Computed values

According to PBEsol, SrNiSO6 (space group P312) (remark: doubtful) has a total (electronic + ionic) dielectric constant of 11.7.
According to HSE06, Tl₂BaSn₂Te₄ (space group No. 12) (+3% uniaxial strain along [010], other dimensions held) has a theoretical E_g of 0.92 eV.
According to vdW-DF-cx, B2 CoAl (+1.2% shear strain between [110] and [001]) (remark: without LO-TO splitting) has a top zone-centre optical mode of 348 1/cm.
At the PBEsol level, WMoRhPt (space group No. 47) shows a formation energy from the elements of -0.26 eV atom⁻¹.
At the r²SCAN level, NbV2 (space group Fd-3m) (remark: doubtful) shows an EPC constant λ of 1.272 and an electron mean free path at room temperature of 1.388 nm.
At the PET-OMAD-S+D3(BJ) (machine-learned potential) level, MgCd₂Zn₃S₆ (space group No. 25) shows a polycrystalline shear modulus in the Voigt-Reuss-Hill approximation of 22.44 GPa, a VRH Young's modulus of 60.95 GPa, an isotropic Poisson ratio (VRH) of 0.358, a polycrystalline longitudinal sound velocity of 4.900 km/s, a transverse sound velocity v_t of the polycrystalline aggregate of 2.304 km/s and a Debye temperature from elastic constants of 280.4 K.
At the PBEsol level, FrRbAg₂Te₂ (space group No. 164) shows an electron effective mass of 0.06 m₀.
At the PBEsol level, W₂Ti₄C₅Si (space group No. 156) (remark: without LO-TO splitting) shows a top zone-centre optical mode of 714 1/cm.
According to vdW-DF-cx, Sb3Se2 (space group I4/mmm) (remark: doubtful: it includes the strain energy of another functional's geometry) has a formation energy from the elements of 0.12 eV atom⁻¹.
According to r2SCAN+D3(BJ), Sc₂SiGeSe₆ (space group No. 146) (-4.5% biaxial strain in the (0001) plane, other dimensions held) has a theoretical lowest direct bandgap of 1.407 eV.
At the PET-OMAD-S (machine-learned potential) level, rutile SnO₂ (space group No. 136) shows a polycrystalline shear modulus in the Voigt-Reuss-Hill approximation of 47.76 GPa, a VRH Young's modulus of 131.8 GPa, an elastic stiffness c11 of 187.1 GPa, an elastic stiffness c12 of 185.6 GPa, an elastic stiffness c13 of 136.5 GPa and an elastic stiffness c33 of 387.4 GPa. When SnO2 (P42/mnm) is measured, the shear modulus is 98 GPa (polycrystal, ultrasonic), the Young's modulus is 233 GPa, the C11 is 262 GPa (single crystal, ultrasonic pulse superposition), the C12 is 177.2 GPa (single crystal), the C13 is 155.5 GPa (single crystal) and the C33 is 449.6 GPa (single crystal).
According to r²SCAN, KClF₂ (space group No. 194) has an electron effective mass of 1.33 m₀.
At the PBEsol level, BaSrBi₂O₂S₃ (space group No. 8) (remark: doubtful) shows an electron effective mass of 0.43 m₀.
At the HSE06 level, SrMgCu2Si2 (space group P-3m1) shows a volume of 18.5 Å³ per atom.
According to HSE03, MoP (space group No. 187) (+3% biaxial strain in the (11-20) plane, other dimensions held) (remark: without LO-TO splitting) has a top zone-centre optical mode of 385 1/cm. In experiments on unstrained MoP (P-6m2), the highest zone-centre phonon is 409 cm⁻¹ (single crystal, Raman at room temperature).
According to PET-MAD-S 1.6 (machine-learned potential), CaMgZn₂Al (space group No. 119) has a formation energy from the elements of -0.27 eV atom⁻¹.
At the PET-OMat-S (machine-learned potential) level, BaZnSiGe₂ (space group No. 107) shows a lowest zone-centre optic mode frequency (negative when imaginary) of 90.05 1/cm.
At the PBEsol level, spinel MgV₂O₄ (space group No. 227) (-1.6% uniaxial strain along [001]) (remark: not the ground state) shows a magnetization M of 0.54 μB per atom.
At the r²SCAN level, MgCa2S3 (space group Immm) shows a transverse sound velocity v_t of the polycrystalline aggregate of 4.126 km/s and a Debye temperature from elastic constants of 490.3 K.
At the PET-MAD-S 1.6 (machine-learned potential) level, Y₃Hf₂ZrP₆ (space group No. 12) shows a transverse sound velocity v_t of the polycrystalline aggregate of 3.234 km/s and a Debye temperature from elastic constants of 392.1 K.
At the MN15-L level, CsRbLiRhBr6 (space group P3m1) (remark: doubtful) shows a hole effective mass (harmonic mean over directions) of 2.878 m₀.
According to HSE06, Rh₂ZnIn (space group No. 123) (+2% biaxial strain in the (110) plane, other dimensions held) has a theoretical E_g of 0.00 eV.
At the r2SCAN+SOC level, Cd3SnTe4 (space group I-42m) (remark: doubtful) shows an electron effective mass of 0.27 m₀.
According to r2SCAN+D3(BJ), BiAs₃S₆ (space group No. 11) has a volume of 22.6 Å³ per atom.
According to rVV10, Mo₂SSeTe₂ (space group No. 160) (+2.4% biaxial strain in the (0001) plane) (remark: doubtful: two programs disagree under rVV10) has an E_strain of 13.35 meV/atom.
At the HSE06 level, BeHg₄Se₅ (space group No. 82) (-1% biaxial strain in the (001) plane) shows a theoretical E_g of 0.58 eV.
According to PBEsol, ZrTiAg (space group No. 107) (-2% uniaxial strain along [100]) has a volume of 18.4 Å³ per atom.
According to PBEsol, ZrSc2Pt3Pd3In3 (space group Imm2) (-1% biaxial strain in the (100) plane) (remark: without LO-TO splitting) has a top zone-centre optical mode of 233 1/cm.
At the r2SCAN+rVV10 level, TaMo2S2Se4 (space group P3m1) shows a lowest zone-centre optic mode frequency (negative when imaginary) of 19.76 1/cm.
According to PBEsol, Cu₂ZnPbSe₄ (space group No. 121) (remark: doubtful; metallic, and in good metals electrons carry most of the heat; the lattice part leaves out scattering by electrons, so may be too high) has an average κ_L at room temperature of 5.492 W m-1 K-1, a lattice thermal conductivity perpendicular to the c axis at room temperature of 5.729 W m-1 K-1, a phonon thermal conductivity along the c-axis at room temperature of 5.017 W m-1 K-1 and a κ_l,avg (300 K, no isotope scattering) of 5.539 W m-1 K-1.
According to LDA, NaLiCuPS₄ (space group No. 82) has an elastic stiffness c44 of 26.23 GPa, a highest Γ-point phonon frequency of the simulation cell of 523.9 1/cm, an isotropic Poisson ratio (VRH) of 0.350, a polycrystalline longitudinal sound velocity of 4.915 km/s, a transverse sound velocity v_t of the polycrystalline aggregate of 2.359 km/s and a Debye temperature from elastic constants of 298.9 K.
According to HSE06, VGaRu₂ (space group No. 123) has a Debye temperature from elastic constants of 521.2 K.